| compound | space group | theory | ΔH_f [eV per atom] | measured |
|---|---|---|---|---|
| Mg2Rh4AlGe | P4/mmm | r2SCAN | -0.80 | - |
| Cs2SnAs2S6 | P-3m1 | r²SCAN+rVV10 | -0.77 | - |
| RbYbFeSe3 | Cmcm | r²SCAN+rVV10 | -1.39 | - |
| La2Fe2Si2C | C2/m | r2SCAN | -0.51 | - |
| Cs2NaAlCl6 | Fm-3m | r²SCAN+rVV10 | -2.19 | - |
| Ca2Ni3PdAs4 | P-4m2 | r2SCAN | -0.74 | - |
| Fr2NaPuI6 | Fm-3m | r²SCAN+U | -1.62 | - |
| Fe6PdPt | Cmmm | r2SCAN | -0.09 | - |
| YGa | Pm-3m | r2SCAN | -0.65 | YGa (Cmcm): formation enthalpy = -140 kJ/mol, or -0.74 eV/atom (powder, high-temperature direct synthesis calorimetry) |
| Sc5Ni2Te2 | Pnma | r2SCAN | -0.84 | - |
| Ni2PtAl | I-4m2 | r2SCAN | -0.55 | - |
| Sc3IrPd2 | Cmmm | r2SCAN | -0.99 | - |